First-principles data

Task: estimate the r²SCAN result for NiSi in Pmmn, no. 59.
Answer: mean atomic volume 11.3 Å^3/atom
When NiSi (Pnma) is measured, the volume is 12.15 Å³/atom (diffraction).

Q: What does r²SCAN give for NiPd2Ag in P4/mmm, no. 123?
A: The mean atomic volume is 14.6 Å^3/atom.

Q: What does r²SCAN give for Pd14InTe in P4/mmm, no. 123?
A: The mean atomic volume is 15.6 Å^3/atom.

Q: What does r²SCAN+rVV10 give for HfTiSbSe6 in C2/m, no. 12?
A: The mean atomic volume is 25.5 Å^3/atom.

Task: estimate the r²SCAN result for La3ScGe3 in Cmce.
Answer: mean atomic volume 27.1 Å^3/atom

Q: What does r²SCAN give for Ga2ZrO3 in P21/m?
A: The mean atomic volume is 14.5 Å^3/atom.

Task: estimate the r²SCAN+U result for Na6NiO4 in Cmc21, no. 36.
Answer: mean atomic volume 13.0 Å^3/atom

Task: estimate the r²SCAN result for ReRu2OsIr4 in Amm2, no. 38.
Answer: mean atomic volume 14.0 Å^3/atom

Q: What does r²SCAN+rVV10 give for CaHg3As6O18Br2 in P-1?
A: The mean atomic volume is 14.3 Å^3/atom.

Task: estimate the r²SCAN result for Cu2CrVO4 in P2/m.
Answer: mean atomic volume 11.0 Å^3/atom

Q: What does r²SCAN give for BaO in P-43m, no. 215?
A: The mean atomic volume is 29.9 Å^3/atom.

Q: What does r²SCAN+U+rVV10 give for ZnMn2TeO6 in R3, no. 146?
A: The mean atomic volume is 11.2 Å^3/atom.